Calculated properties

1. AlNi₇ [I4/mmm, no. 139], under biaxial strain of +1.5% in the (100) plane, other dimensions fixed: PBEsol (remark: without LO-TO splitting) highest phonon wavenumber at q = 0 (without LO–TO splitting) 327 cm^-1
2. Cd₂Mn₅Te₇ [R3m, no. 160]: r2SCAN (remark: not the ground state) mh* (harmonic average over directions) 0.243 m0, largest local magnetic moment (spin contribution) 4.645 μ_B
3. HfSnTiW [P4mm, no. 99]: PET-OMat-S (machine-learned potential) ΔEf -0.2 eV/atom
4. Mg₃N₂ (magnesium nitride) [R-3c, no. 167]: HSE06 calculated electronic band gap 2.3 eV; vs expt.: Mg3N2 (Ia-3): band gap 2.8 eV